Simulation summary

We ran rVV10+U on O$_{8}$U$_{3}$ (P$\bar{3}$1m, no. 162) and found that its V/N is 14.2 Å³ per atom. In the lab, O8U3 (P-31m) shows a volume of 15.12 Å³/atom (diffraction). When Y3GaO6 (Cmc21) is calculated with GGA-PBEsol, the median energy of optical transitions is 8.918 eV. When h-ZrRuP (P-62m) (+0.5% biaxial strain in the (11-20) plane) is calculated with PET-OMAD-S (machine-learned potential), the V/N is 15.0 Å³ per atom. We ran LDA on HfTeSe4 (P2/m) (remark: doubtful: it includes the strain energy of another functional's geometry) and found that its heat of formation is -0.67 eV/atom. When RuSi$_{2}$Ta$_{2}$ (P4/mbm, no. 127) is calculated with GGA-PBEsol, the single-crystal elastic constant C44 is 132.4 GPa, the Hill-averaged Poisson ratio is 0.261, the speed of sound (longitudinal, polycrystalline) is 5.941 km/s, the speed of sound (shear waves, polycrystal) is 3.378 km/s and the elastic-constant Debye temperature T$_{D}$ is 454.8 K. When Al$_{3}$Ta$_{2}$ (Cmcm, no. 63) (at 10 GPa) is calculated with r²SCAN, the maximum first-shell Ta–neighbour separation r$_{max}$ is 3.017 Å and the volume change is -5.514 %. We ran GGA-PBEsol on AlGa$_{2}$N$_{2}$P (Imm2, no. 44) (+1% biaxial strain parallel to (010), zero out-of-plane strain) (remark: doubtful: the gap is so narrow that the bands may be crossed or inverted) and found that its calculated smallest direct gap is 0.181 eV. We ran GGA-PBEsol on Ca$_{3}$O$_{3}$Ta$_{2}$Te$_{4}$ (P6$_{3}$, no. 173) (remark: without LO-TO splitting) and found that its highest optical phonon frequency at Γ is 780 cm⁻¹. We ran GAM on pyrochlore In$_{2}$O$_{7}$Si$_{2}$ (-1% biaxial strain parallel to (001)) and found that its E$_{strained}$ − E$_{unstrained}$ is 3.119 meV atom⁻¹ and its mean biaxial stress (tension positive) is -4.580 GPa. We ran optB88-vdW on fluorite-type PtSn2 (Fm-3m) (+0.75% biaxial strain in the (111) plane) and found that its calculated electronic band gap is 0.00 eV. When CsIO$_{6}$Pt (P312, no. 149) is calculated with GGA-PBEsol, the single-crystal elastic constant C44 is 12.31 GPa, the Hill-averaged Poisson ratio is 0.317, the speed of sound (longitudinal, polycrystalline) is 3.894 km/s, the speed of sound (shear waves, polycrystal) is 2.016 km/s and the elastic-constant Debye temperature T$_{D}$ is 258.2 K. We ran r²SCAN on Ag$_{3}$InO$_{8}$P$_{2}$ (C2/m, no. 12) (+3% biaxial strain parallel to (001)) and found that its V/N is 12.8 Å³ per atom. When CrN$_{4}$Ta$_{4}$W$_{3}$ (I4mm, no. 107) is calculated with GGA-PBEsol, the DOS near E$_{F}$ (about ±0.4 eV) is 0.295 states/eV per atom. We ran r²SCAN on Ag$_{4}$Co$_{2}$NbTa (P$\bar{4}$m2, no. 115) and found that its DOS near E$_{F}$ (about ±0.2 eV) is 0.955 states/eV per atom. When CoPdPt$_{2}$ (P4/mmm, no. 123) (+−+− spin arrangement) is calculated with GGA-PBEsol, the mean nearest-neighbour distance is 2.622 Å. When SbSeSn (Pnna, no. 52) is calculated with HSE, the calculated electronic band gap is 1.54 eV. We ran PET-MAD-S 1.6 (machine-learned potential) on Li$_{2}$MgS$_{4}$Si (I$\bar{4}$, no. 82) and found that its heat of formation is -1.36 eV/atom. When Au$_{9}$MnTi$_{2}$ (P4/mmm, no. 123) is calculated with GGA-PBEsol (remark: doubtful), the DOS near E$_{F}$ (about ±0.4 eV) is 1.049 states/eV per atom. When Bi$_{3}$In$_{4}$Ni$_{5}$ (P3m1, no. 156) is calculated with r²SCAN, the heat of formation is 0.09 eV/atom. We ran MACE-MPA-0 (machine-learned potential) on Ru$_{2}$Ta$_{3}$W$_{3}$ (Immm, no. 71) and found that its heat of formation is -0.07 eV/atom. When C$_{3}$Te$_{2}$ (Cmce, no. 64) is calculated with rev-vdW-DF2, the V/N is 24.7 Å³ per atom. When BaCdBiF (P4/nmm) is calculated with PET-MAD-S 1.6 (machine-learned potential), the G$_{VRH}$ is 17.05 GPa, the VRH Young's modulus is 44.10 GPa, the single-crystal elastic constant C11 is 78.11 GPa, the single-crystal elastic constant C12 is 13.75 GPa, the single-crystal elastic constant C13 is 28.57 GPa and the single-crystal elastic constant C33 is 36.21 GPa. When tetragonal SrTiO3 (I4/mcm) (-3% biaxial strain in the (001) plane, other dimensions held) is calculated with MACE-MPA-0 (machine-learned potential), the E$_{strained}$ − E$_{unstrained}$ is 28.44 meV atom⁻¹ and the mean biaxial stress (tension positive) is -13.18 GPa. When CaCu$_{2}$GeSe$_{4}$ (I$\bar{4}$, no. 82) is calculated with optB88-vdW (remark: doubtful: it includes the strain energy of another functional's geometry), the heat of formation is -0.57 eV/atom.